HISS gives MnGa₄ [Im3̄m, no. 229] (+3% shear strain between [110] and [001]) (remark: not the ground state) a calculated band gap of 0.00 eV. Experiment gives unstrained MnGa4 (Im-3m) a band gap of 0 eV (a metal, no gap).
HSE12s gives La₄Zr₃TiBi₂Sb₂ [C2, no. 5] a calculated band gap of 0.00 eV.
DFT-HSE06 gives InGa3P2Sb2 [Cc] a calculated band gap of 0.26 eV.
HSE06+D3(BJ) predicts that CN₆O [Pnma, no. 62] has a calculated band gap of 4.89 eV.
DFT-PBEsol gives Co3AuSn2 [P-3m1] (no spin) a calculated band gap of 0.00 eV.
DFT (LDA) predicts that GeSi₂O₆ [C222, no. 21] (-1.6% biaxial strain in the (001) plane) has a calculated band gap of 4.53 eV.
optB88-vdW gives YBa₂Ag₃O₆ [P4/mmm, no. 123] (at 8 GPa) a calculated band gap of 0.00 eV.
PBE0 predicts that Rb₂YBiS₄ [P2/m, no. 10] has a calculated band gap of 3.43 eV.
optB88-vdW predicts that L10 AuCu (-4.5% biaxial strain in the (100) plane, other dimensions held) has a calculated band gap of 0.00 eV.
DFT-HSE06 predicts that AlVNb₂O₈ [Cm, no. 8] (spins alternating (010) planes) has a calculated band gap of 2.73 eV.
DSH predicts that BaMg₂Si₂O₇ [C2/c, no. 15] (+1.5% biaxial strain in the (001) plane) has a calculated band gap of 8.59 eV.
DFT-PBEsol gives CuAu₆In₂ [C2/m, no. 12] a calculated band gap of 0.00 eV.
DFT-HSE06 gives V₄Cd₅O₁₂ [C2/c, no. 15] (on the lattice of V4Mn5O12) a calculated band gap of 1.44 eV.
DFT-HSE06 gives orthorhombic CaZrO₃ a calculated band gap of 5.68 eV.
DFT-r2SCAN predicts that B₂SbAs [P4̄m2, no. 115] has a calculated band gap of 0.66 eV.
PBEsol+DMFT predicts that Ta₃NbFe₄Co₄Ga₄ [P4̄3m, no. 215] (at 2 GPa) has a calculated band gap of 0.00 eV.